Q: What does LDA give for an atomically thin sheet of Cd2ZnCl6 (+1.2% biaxial strain in its plane)?
A: The min. optical phonon freq. at Γ (imag. as negative) is 42.68 cm-1.

Task: estimate the PW91+U result for KMnI3 (P6_3/mmc).
Answer: highest spin magnetic moment among all atomic sites 4.553 μB

Task: estimate the PBEsol result for InI (Cmcm) (-1.6% uniaxial strain along [010]).
Answer: mean atomic volume 34 Å3/atom
In experiments on unstrained InI (Cmcm), the volume is 37.35 Å³/atom (diffraction).

Q: What does HSE06 give for an atomically thin sheet of CoNbS4?
A: The electron affinity is 4.9 eV.

Task: estimate the MACE-MPA-0 (machine-learned potential) result for Ti2ZrMoS8 (C2/m).
Answer: B0 47 GPa

Q: What does GW (G0W0@PBE) give for wurtzite AlN (P6_3mc) (-0.75% biaxial strain in the (0001) plane)?
A: The calculated lowest direct band-gap energy E_dir is 6.016 eV.
As measured, unstrained AlN (hexagonal, P63mc) has a band gap of 6.0 eV.

Q: What does PBEsol give for GaAlPAs (P3m1) (-0.5% biaxial strain in the (0001) plane)?
A: The mean atomic volume is 21 Å3/atom.

Q: What does PBEsol give for ScAlAs2 (R3m) (remark: doubtful: it includes the strain energy of another functional's geometry)?
A: The formation energy is -0.6 eV atom⁻¹.